DFT results

Calculations on tetragonal BaNb7O9 (P4/mmm) with r2SCAN yield a mean atomic volume of 13 Å^3/atom. As measured, it has a volume of 12.86 Å³/atom (diffraction).

With r2SCAN, we obtain for monoclinic NaB4C2N3 (C2/c) a mean atomic volume of 12 Å^3/atom.

Calculations on monoclinic NaCa3CeV3O13 (P21) with r2SCAN+U yield a mean atomic volume of 14 Å^3/atom.

With vdW-DF-cx, we obtain for trigonal Sr4Te3Cl2 (P-3m1) a mean atomic volume of 35 Å^3/atom.

Calculations on MnPt4 (Cmmm) with r2SCAN yield a mean atomic volume of 15 Å^3/atom.

With r2SCAN, we obtain for rhombohedral Ni16Ag3Cd3As7 (R3m) a mean atomic volume of 13 Å^3/atom.

Calculations on Ru3Be (P63/mmc) with r2SCAN yield a mean atomic volume of 13 Å^3/atom.

Calculations on rhombohedral Ta16W16O87Te (R3m) with r2SCAN yield a mean atomic volume of 16 Å^3/atom.

Calculations on monoclinic MnFe3Ga (P21/m) with r2SCAN yield a mean atomic volume of 13 Å^3/atom.

Calculations on trigonal Mg3Ga2W4O18 (P321) (without spin polarization) with r2SCAN yield a mean atomic volume of 11 Å^3/atom.

With r2SCAN, we obtain for rhombohedral ZnB12N2 (R-3m) a mean atomic volume of 8 Å^3/atom.

With r2SCAN, we obtain for monoclinic LiCu6O8 (Pc) a mean atomic volume of 11 Å^3/atom.

With r2SCAN, we obtain for monoclinic Cu3AsSe2S2 (C2) a mean atomic volume of 20 Å^3/atom.

With r2SCAN, we obtain for Ca2Mo3O8 (P63mc) a mean atomic volume of 13 Å^3/atom.

Calculations on tetragonal Ti29N30 (P4/m) with r2SCAN yield a mean atomic volume of 10 Å^3/atom.

Calculations on Ti3Si2 (P4/mbm) with r2SCAN yield a mean atomic volume of 15 Å^3/atom.